Computed values

According to revTPSS, GaAlBP3 in #20 (+4.5% shear strain between [010] and [001]) has an average electron effective mass of 0.33 m0.
According to PBE, RbLaMn4As4 in C2/m (+6.75% shear strain between [010] and [001]) has a mean nearest-neighbour distance of 2.628 angstrom, a shortest La–neighbor distance in the first coordination shell of 3.165 angstrom and a maximum first-shell La–neighbour separation r_max of 4.053 angstrom.
At the PBE level, CaZrBi2 in #166 shows a DOS near E_F (about ±0.2 eV) of 0.280 states/eV per atom and an avg. Fermi velocity v_F of 5.438 10⁵ m/s.
According to LDA, CuCl in #129 has a lowest Γ-point phonon frequency excluding acoustic modes (imaginary reported as negative) of 81.60 1/cm.
According to rev-vdW-DF2, SnPb3Br8 in #187 has a formation energy from the elements of -0.99 eV atom⁻¹.
At the PBE level, ScY2AlO6 in #8 shows a ρ of 4.056 g/cc, a mean nearest-neighbour distance of 1.981 angstrom, an a of 11.91 angstrom, a cell length b of 3.345 angstrom, a unit-cell edge length c of 7.485 angstrom and an angle between the a and c axes of the conventional cell of 108.3 degrees.
According to PBEsol, rock salt YAs in #225 (at 4.5 GPa) has a DOS near E_F (about ±0.2 eV) of 0.119 states/eV per atom.
At the LDA level, ScF3 in Fm-3m shows a theoretical E_g^dir of 4.201 eV.
At the r2SCAN level, CoPtNi2Si4 in #6 (+2.4% biaxial strain in the (001) plane, other dimensions held) shows a DOS near E_F (about ±0.2 eV) of 0.284 states/eV per atom, an E_strain of 18.96 meV/atom and a direction-averaged in-plane stress σ_ip (positive for tension) of 9.518 GPa.
At the HSE06@PBE level, MgCd2Zn3O6 in #8 (+3.6% biaxial strain in the (100) plane, other dimensions held) shows a theoretical E_g^dir of 2.010 eV.
At the HSE06@PBE level, ordered Sn0.25Ge0.75Se0.25S0.25Te0.5 in #6 shows a theoretical band gap E_g of 1.03 eV.
At the r2SCAN+D3(BJ) level, B3P2As in I-4m2 (-0.5% uniaxial strain along [100]) shows an average volume per atom of 12.1 Å³/atom.
At the MACE-MPA-0 (machine-learned potential) level, RuCo3GeSi3 in #146 shows an average volume per atom of 11.8 Å³/atom.
At the PBE level, TaGa3 in #139 (+2% biaxial strain in the (001) plane) shows an average volume per atom of 16.6 Å³/atom. Measurements on unstrained TaGa3 (I4/mmm) find a volume of 16.05 Å³/atom (diffraction).
At the MACE-MPA-0 (machine-learned potential) level, ordered Hf0.375Zr0.625N in #187 (P-6m2 order with 38% unlike pairs) shows a G_H of 147.1 GPa, a VRH-averaged elastic modulus E of 367.5 GPa, an energy per atom referenced to the P3m1 atomic arrangement of -2.210 meV/atom, a VRH Poisson's ratio of 0.249, an aggregate compressional wave velocity V_P of 6.801 km s⁻¹ and a polycrystalline transverse sound velocity of 3.932 km s⁻¹.
At the PBE level, Pb2ZrSnO6 in #25 shows a harmonic mean of the directional hole effective masses of 0.691 m0.
According to PET-OMat-S (machine-learned potential), marcasite-type RuSb2 in Pnnm (+1.5% biaxial strain in the (100) plane, other dimensions held) has a lowest Γ-point phonon frequency excluding acoustic modes (imaginary reported as negative) of 86.40 1/cm.
According to PBEsol, TiPdSi2 in Pmc21 (-1.5% biaxial strain in the (001) plane) has an average volume per atom of 14.3 Å³/atom.
At the GFN1-xTB (tight binding) level, ordered Si3.5Ge0.5C3 in #160 shows a DOS near E_F (about ±0.4 eV) of 0.177 states/eV per atom.
According to PBE0@PBE, ordered CsSn0.5Ge0.5Br3 in #83 has a theoretical band gap E_g of 1.51 eV. Experimentally, CsSn0.5Ge0.5Br3 (alloy, Pm-3m) has a band gap of 1.9 eV (diffuse reflectance).
At the PBE level, NbCr2Si6 in C222 (-2% biaxial strain in the (001) plane) shows an a of 4.517 angstrom, a cell length b of 7.725 angstrom, a unit-cell edge length c of 6.491 angstrom, a ρ of 5.358 g/cc, a mean nearest-neighbour distance of 2.486 angstrom and a shortest Cr–neighbor distance in the first coordination shell of 2.454 angstrom.
According to GW (G0W0 from PBE), β-TeO3 (-4.5% biaxial strain in the (0001) plane) has a theoretical E_g^dir of 2.831 eV.
According to PBEsol, TiHfSi in P63/mmc (+2.4% biaxial strain in the (0001) plane) has an E_strain of 18.17 meV/atom and a direction-averaged in-plane stress σ_ip (positive for tension) of 7.085 GPa.
According to MS2, Lu2Si2O7 in Fd-3m (+1% uniaxial strain along [110]) has a theoretical E_g^dir of 5.566 eV. Experimentally, unstrained Lu2Si2O7 (C2/m) has an optical gap of 7.15 eV (10 K, exciton peak in synchrotron VUV luminescence excitation).